Stillinger-Weber (force field) gives tetragonal ordered Cd0.5Hg0.5Te (#115) (+1% isotropic strain within the (100) plane) (remark: without LO-TO splitting) a top optical phonon of 192 cm-1. Stillinger-Weber (force field) predicts that trigonal Cd3SSeTe (#156) (remark: without LO-TO splitting) has a top optical phonon of 350 cm-1. DFT-PBEsol gives orthorhombic YGa2N3 (#71) (remark: without LO-TO splitting) a top optical phonon of 594 cm-1. PET-MAD-S 1.6 (machine-learned potential) predicts that trigonal ordered AlAs0.5Sb0.5 (#156) (remark: without LO-TO splitting) has a top optical phonon of 351 cm-1. MACE-MPA-0 (machine-learned potential) predicts that tetragonal KLaInTaO6 (#99) (remark: without LO-TO splitting) has a top optical phonon of 763 cm-1. DFT-PBEsol gives MgInGaO4 (Imma) (remark: without LO-TO splitting) a top optical phonon of 628 cm-1. optB88-vdW gives monoclinic Cd4SSeTe2 (#6) (remark: without LO-TO splitting) a top optical phonon of 245 cm-1. Experimentally, unstrained Ti0.5Zr0.5O2 (alloy, Pbcn) has a highest zone-centre phonon of 799 cm⁻¹ (Raman spectroscopy). DFT-PBEsol predicts that orthorhombic ordered Ti0.5Zr0.5O2 (#65) (in the unit cell of HfZrO4) (remark: without LO-TO splitting) has a top optical phonon of 693 cm-1.